Compound & Space group & Method & Result & expt. \\
\hline
CrB-type MoB & - & DFT (r2SCAN) & dν/dP of the highest-wavenumber mode 3.6 cm-1/GPa; Grüneisen constant of the highest-frequency vibration 1.65; minimum mode Grüneisen parameter for frequencies at or above 50 cm-1 1.56; B 323 GPa & MoB (I41/amd): bulk modulus = 311 GPa (powder, angle-dispersive X-ray diffraction in a diamond anvil cell) \\
BaBiAsO6 & P312 & DFT (r2SCAN) & mean phonon frequency ⟨ω⟩ for Ba atoms 93 cm-1; mean phonon frequency ⟨ω⟩ for Bi atoms 156 cm-1; mean phonon frequency ⟨ω⟩ for As atoms 291 cm-1; mean phonon frequency ⟨ω⟩ for O atoms 439 cm-1 & - \\